monocalcium aluminate (P2₁/m), C replacing O (site 3 of 4), 12.5% C-doped by WC (remark: doubtful) → computed largest eigenvalue gap in the neighborhood of the Fermi level 1.879 eV
zircon scandium vanadate by PBEsol → computed largest eigenvalue gap in the neighborhood of the Fermi level 2.613 eV, computed energy of the lowest unoccupied state relative to the highest occupied state 2.613 eV; vs observed: optical gap 3.49 eV (77 K, lowest band of the luminescence excitation spectrum)
Pb4SnSTe4 (C2/m), neutral Te vacancy (next to 3 Pb and 3 Sn), 30-atom cell by HSE12 → computed largest eigenvalue gap in the neighborhood of the Fermi level 0.708 eV, computed energy of the lowest unoccupied state relative to the highest occupied state 0.708 eV
NaBiTi2O6 (P4mm), Sn substituting for Bi, 1 in 4 by DD-r²SCANH (remark: doubtful) → computed largest eigenvalue gap in the neighborhood of the Fermi level 2.115 eV; vs observed: undoped Bi0.5Na0.5TiO3 (rhombohedral perovskite, R3c): band gap 3.3 eV
calcium hexafluoroplatinate (R-3), Mg replacing Ca, site fraction 1/4 by HISS (remark: doubtful: it relaxed to a cell whose proportions differ from the given one's by over 8%) → computed largest eigenvalue gap in the neighborhood of the Fermi level 5.553 eV, computed energy of the lowest unoccupied state relative to the highest occupied state 5.553 eV
chalcopyrite magnesium germanium phosphide by r²SCAN+D3(BJ) → computed largest eigenvalue gap in the neighborhood of the Fermi level 1.706 eV, computed energy of the lowest unoccupied state relative to the highest occupied state 1.706 eV; vs observed: MgGeP2 (sphalerite, F-43m): band gap 2.0 eV
magnesium telluride (F-43m), Hf replacing Mg, site fraction 1/16 by PBEsol0 → computed largest eigenvalue gap in the neighborhood of the Fermi level 2.460 eV, computed energy of the lowest unoccupied state relative to the highest occupied state 1.456 eV, cell spin magnetic moment 2 μ_B, maximum local spin moment 1.089 μ_B; vs observed: undoped MgTe (zincblende, F-43m): band gap 3.4 eV (direct, low temperature)
InAl₂Sb₃ (Cc), Ge replacing In, site fraction 1/6 by r²SCAN → computed largest eigenvalue gap in the neighborhood of the Fermi level 0.546 eV, computed energy of the lowest unoccupied state relative to the highest occupied state 0.000 eV
strontium orthogermanate (P2₁/c) by HSE06 → computed largest eigenvalue gap in the neighborhood of the Fermi level 5.489 eV, computed energy of the lowest unoccupied state relative to the highest occupied state 5.489 eV
beta-zinc diphosphide (P2₁/c), Br replacing Zn (site 1 of 2), site fraction 1/16 by r²SCAN (remark: doubtful: the moment doesn't fit the electron count, so bands are partly filled on this k-mesh) → computed largest eigenvalue gap in the neighborhood of the Fermi level 0.893 eV, computed energy of the lowest unoccupied state relative to the highest occupied state 0.000 eV; vs observed: undoped ZnP2 (beta, monoclinic, P21/c): band gap 1.6 eV (exciton optical spectroscopy)
SrGe2 (Pnma) by HSE06 → computed largest eigenvalue gap in the neighborhood of the Fermi level 0.811 eV, computed energy of the lowest unoccupied state relative to the highest occupied state 0.811 eV
Cs₂LiMnO₄ (Cmc2₁) by HISS → computed largest eigenvalue gap in the neighborhood of the Fermi level 4.519 eV, computed energy of the lowest unoccupied state relative to the highest occupied state 4.519 eV, maximum local spin moment 1.690 μ_B
La₂ZrTiO₇ (Imma), neutral antisite La on the Zr sublattice, 44-site supercell by r²SCAN+rVV10 → computed largest eigenvalue gap in the neighborhood of the Fermi level 3.217 eV
wolframite-type scandium tantalate, Pd replacing Sc, site fraction 1/4 by LDA → computed largest eigenvalue gap in the neighborhood of the Fermi level 1.618 eV, computed energy of the lowest unoccupied state relative to the highest occupied state 0.000 eV
ZrI2, sheet by sX-LDA → computed largest eigenvalue gap in the neighborhood of the Fermi level 0.536 eV, computed energy of the lowest unoccupied state relative to the highest occupied state 0.536 eV
ordered GaTe₀.₆₂₅S₀.₃₇₅ (P3m1), N replacing S (site 2 of 3), site fraction 1/9 by r²SCAN+rVV10 → computed largest eigenvalue gap in the neighborhood of the Fermi level 0.570 eV, computed energy of the lowest unoccupied state relative to the highest occupied state 0.000 eV
TlAlI4 (P21/c), Se substituting for I (site 1 of 4), 1 in 16 by LDA → computed largest eigenvalue gap in the neighborhood of the Fermi level 2.902 eV, computed energy of the lowest unoccupied state relative to the highest occupied state 0.163 eV
AlBN₂ (P3m1), Si replacing B, site fraction 1/9 by PBE0@PBE → computed largest eigenvalue gap in the neighborhood of the Fermi level 2.985 eV, computed energy of the lowest unoccupied state relative to the highest occupied state 2.197 eV, cell spin magnetic moment 1 μ_B, maximum local spin moment 0.121 μ_B
MgHgSi2P4 (I-4), Ag substituting for Hg, 1 in 5 by HSE06 → computed largest eigenvalue gap in the neighborhood of the Fermi level 1.689 eV, computed energy of the lowest unoccupied state relative to the highest occupied state 0.000 eV
RbK3Cu2As2 (Pm), neutral Rb vacancy, 32-atom cell by RS-DDH (remark: doubtful: the run may have ended in a false, metastable or unconverged electronic or spin state) → computed largest eigenvalue gap in the neighborhood of the Fermi level 0.934 eV, maximum local spin moment 0.164 μ_B
ordered W₀.₅Mo₀.₅Se₁.₅Te₀.₅ (Pmm2), S replacing Se (site 2 of 3), site fraction 1/12 by vdW-DF-cx → computed largest eigenvalue gap in the neighborhood of the Fermi level 0.678 eV, computed energy of the lowest unoccupied state relative to the highest occupied state 0.678 eV
Sn₂F₃Cl (P2₁3), neutral vacancy on the Sn sublattice (site 1 of 2), 24-site supercell by rMS-RPBEl → computed largest eigenvalue gap in the neighborhood of the Fermi level 3.180 eV, computed energy of the lowest unoccupied state relative to the highest occupied state 3.180 eV
zinc hexafluorotitanate (P-31c), Al replacing Ti, site fraction 1/6 by PBE0 → computed largest eigenvalue gap in the neighborhood of the Fermi level 5.859 eV, computed energy of the lowest unoccupied state relative to the highest occupied state 1.491 eV, cell spin magnetic moment 1 μ_B, maximum local spin moment 0.152 μ_B
Sr3Sn2O7 (Cmcm) by PBEsol0 → computed largest eigenvalue gap in the neighborhood of the Fermi level 5.086 eV, computed energy of the lowest unoccupied state relative to the highest occupied state 5.086 eV